Computed values

wurtzite InAs (P6₃mc), -4.5% equibiaxial strain in (0001); r²SCAN+D4; atomic volume 26.4 A^3/atom; vs experiment: unstrained InAs (F-43m): volume = 27.79 Å³/atom (diffraction)